Simulation summary

orthorhombic Al2CrO5 in Cmcm; r2SCAN+U; E_f: -2.8 eV per atom
monoclinic V3O(PO4)3 in P2_1/m; r2SCAN+U; E_f: -2.5 eV per atom
Ca2Ni2Sn3 in C2/m; r2SCAN meta-GGA; E_f: -0.4 eV per atom
FeRh5Al4 in P4/mmm; r2SCAN meta-GGA; E_f: -1.0 eV per atom
cubic Y2HgS4 in Fd-3m; r2SCAN+rVV10; E_f: -1.8 eV per atom
orthorhombic Rb2ZrTiS5 in Cmc2_1; r2SCAN+rVV10; E_f: -1.6 eV per atom
tetragonal Mg2Au2Al in P4/mbm; r2SCAN meta-GGA; E_f: -0.5 eV per atom
trigonal Mo3MnAl2C2 in P3m1; r2SCAN meta-GGA; E_f: -0.2 eV per atom
trigonal Zr4CSb2As in P-3m1; r2SCAN meta-GGA; E_f: -0.9 eV per atom
XeF2 in I4/mmm; r2SCAN+rVV10; E_f: -0.7 eV per atom; vs experiment: formation enthalpy = -0.567 eV/atom (solid, 298 K)
monoclinic barium carbonate in C2/c; r2SCAN meta-GGA; E_f: -2.4 eV per atom; vs experiment: BaCO3 (Pnma): formation enthalpy = -1213 kJ/mol, or -2.514 eV per atom (at 298 K)
monoclinic K3GdP2S8 in P2_1; r2SCAN+rVV10; E_f: -1.2 eV per atom
tetragonal Sr2Pd4SnAs3 in P-4m2; r2SCAN meta-GGA; E_f: -0.8 eV per atom
hexagonal Ti4AlC2As in P-6m2; r2SCAN meta-GGA; E_f: -0.9 eV per atom
rhombohedral LaMgPd4Sn2 in R-3m; r2SCAN meta-GGA; E_f: -0.8 eV per atom
monoclinic Tl2NpO2F4 in C2/m; r2SCAN meta-GGA; E_f: -2.7 eV per atom